We ran r²SCAN+D3(BJ) on Ti3S3Se2Te (space group R3) (remark: without LO-TO splitting) and found that its highest Γ-point phonon frequency is 362 cm⁻¹. We ran PET-MAD-S 1.6 (machine-learned potential) on Zr₃C₂ (space group P3̄m1, trigonal) (-0.75% biaxial strain parallel to (112̄0)) and found that its average volume per atom is 16 Å³ per atom. When BaS2 (space group I4/mcm) is calculated with PBEsol on HSE06 bands + spin-orbit coupling, the Tr(μh)/3 at T = 300 K is 26.53 cm² V⁻¹ s⁻¹, the basal-plane hole mobility at 300 K is 35.03 cm² V⁻¹ s⁻¹ and the μh along c at 300 K is 9.534 cm² V⁻¹ s⁻¹. When WRu₂In (space group P4/mmm, tetragonal) is calculated with r²SCAN+D3(BJ)-ATM+SOC, the average volume per atom is 16 Å³ per atom. When ZrPtSe3Te (space group P3m1) is calculated with rVV10, the density of states within about 0.2 eV of the Fermi energy is 0.221 states/eV per atom, the GH is 23.01 GPa, the VRH Young's modulus is 57.74 GPa, the second-order elastic constant C11 is 111.8 GPa, the second-order elastic constant C12 is 32.76 GPa and the second-order elastic constant C13 is 18.75 GPa. When Ga₆As₅Sb (space group Pmm2, orthorhombic) is calculated with GFN1-xTB (tight binding), the average volume per atom is 25 Å³ per atom. Experimentally, unstrained Ag2ZnSiO4 (Pc) has a volume of 12.98 Å³/atom (diffraction). When Ag2ZnSiO4 (space group Pc) (+0.5% uniaxial strain along [001]) is calculated with HSE06, the average volume per atom is 13 Å³ per atom. We ran optB86b-vdW on Zn₄SnTe₅ (space group I4/mmm, tetragonal) (remark: doubtful: it includes the strain energy of another functional's geometry) and found that its formation energy from the elements is -0.2 eV/atom.